DFT results

cristobalite-type BPO4 (uniaxial strain ε = -1.5% along [110]) was studied in DFT-PBE (remark: doubtful), where its hole eff. mass (directional harmonic avg.) equals 3.843 mₑ. Within PET-MAD-S 1.6 (machine-learned potential), GaAlP2 (space group #6) (ordered, space group Pm, 44% unlike pairs) is found to have an average volume per atom of 20.4 Å³/atom. In3AsSb2 (space group Imm2) (+0.75% biaxial strain in the (001) plane) was studied in PET-OMAD-S (machine-learned potential), where its strain energy per atom equals 0.650 meV per atom and its average in-plane stress (tensile positive) equals 0.429 GPa. Measurements on unstrained Ta2O5 (Pmmm) find a volume of 12.73 Å³/atom (diffraction). Within PET-OMat-S+D3(BJ) (machine-learned potential), Ta2O5 (space group #65) (under biaxial strain of -0.5% in the (001) plane) is found to have an average volume per atom of 13.9 Å³/atom. HfTi3N4 (space group #123) (under biaxial strain of -1.5% in the (100) plane) was studied in DFT-PBEsol, where its density of states within about 0.2 eV of the Fermi energy equals 0.398 states/eV per atom. GeSn5 (space group #156) (uniaxial strain ε = -1.5% along [0001]) was studied in PET-OMAD-S (machine-learned potential), where its strain energy per atom equals 1.419 meV per atom and its σ_uniaxial (tensile > 0) equals -0.928 GPa. Ba2ZrTiO6 (space group #225) (under biaxial strain of +1.5% in the (001) plane) was studied in PET-OMAD-S+D3(BJ) (machine-learned potential), where its strain energy per atom equals 6.288 meV per atom and its average in-plane stress (tensile positive) equals 4.939 GPa. GdIrRh2Ge2 (space group #74) was studied in PBE+U, where its E_f equals -0.75 eV per atom. Within PET-OMAD-S (machine-learned potential), CaHBr (space group #194) is found to have an E_f of -1.39 eV per atom. Within DFT-PBEsol, CoNiRhAl (space group #119) is found to have an average volume per atom of 11.9 Å³/atom. CaZrPd4P4 (space group C2/m) (+0.5% biaxial strain in the (100) plane) was studied in DFT-PBE, where its average volume per atom equals 16.4 Å³/atom. When Fe (Fm-3m) is measured, the volume is 11.58 Å³/atom (diffraction). Within DFT-PBEsol, Fe (space group Fm-3m) (remark: doubtful) is found to have an average volume per atom of 10.0 Å³/atom. Within PET-OMat-S (machine-learned potential), K2Ag2SeTe (space group #99) (under biaxial strain of +2% in the (001) plane) is found to have a lowest optical-branch frequency at the BZ center (negative for an imaginary mode) of 14.42 cm^-1. Experimentally, unstrained TlPbI3 (Cmcm) has a band gap of 2.25 eV (single crystal). Within DFT-PBE, TlPbI3 (space group #63) (sheared by +4.5% between the [001] and [100] axes) is found to have a calculated band gap of 2.17 eV. In3Ga2AlN6 (space group #156) was studied in PET-OMat-S+D3(BJ) (machine-learned potential) (remark: without LO-TO splitting), where its highest optical phonon frequency at Γ equals 738 cm^-1. A two-dimensional structure of Ga4Te2SeS (under an in-plane biaxial strain of +1.2%) was studied in DFT (LDA), where its strain energy per atom equals 2.195 meV per atom and its mean in-plane 2D stress (positive = tensile) equals 1.034 N/m.